Within PBE+D3(BJ), MoReSe4 (P-3m1, #164) is found to have a mean atomic volume of 19.4 Å³ per atom.

Within HSE06@PBE, LuYGa2O6 (P4/mmm) is found to have a computed lowest direct bandgap of 4.864 eV.

Within PET-OMAD-S (machine-learned potential), WC-type niobium nitride (P-6m2, #187) (at 6 gigapascals) is found to have a mean atomic volume of 10.5 Å³ per atom. When NbN (P-6m2) at ambient pressure is measured, the volume is 10.44 Å³/atom (diffraction).

Within PBEsol, ordered K0.5Na0.5TaO3 (P4/mmm, #123) is found to have a computed lowest direct bandgap of 2.374 eV.

Within PBEsol, a 2D sheet of MoSe2 (molybdenum diselenide) is found to have a work function of 5.07 eV.

Rb4PtPdF12 (R-3m, #166) (lattice fixed to that of Cs4PtPdF12) was studied in PBEsol, where its computed band gap equals 1.62 eV.

A 2D sheet of NbW3S8 was studied in PBEsol, where its cell parameter a equals 3.195 Å, its unit-cell parameter b equals 11.07 Å, its nearest-neighbor distance averaged over all atoms equals 2.401 Å, its height difference Δz between the highest and lowest atoms equals 3.132 Å, its shortest bond length from Nb to its first coordination sphere equals 2.431 Å and its d_max from Nb to its first coordination shell equals 2.467 Å.

Within r2SCAN, VNiSi (F-43m, #216) is found to have an average DOS within approximately ±0.2 eV of the Fermi level of 1.111 states/eV per atom, a spin polarization P close to the Fermi level of 96.13 % and a largest local spin magnetic moment μ_spin of 0.954 μB.

Within WC, ordered ZnGa0.5Al1.5O4 (R-3m, #166) is found to have a CBM effective mass of 0.31 mₑ.

Within PBE, TmCoGe (Pnma, #62) is found to have a cell parameter a of 6.798 Å, a unit-cell parameter b of 4.201 Å and a lattice constant c of 7.134 Å.

Within LDA, WRe2SnTe8 (Pm, #6) (at 8 gigapascals) is found to have an average DOS within approximately ±0.4 eV of the Fermi level of 0.531 states/eV per atom.

Within r2SCAN, Cu2CdSnO4 (C2/m, #12) ((001) biaxial strain, ε = +1.5%) is found to have a mean atomic volume of 14.2 Å³ per atom.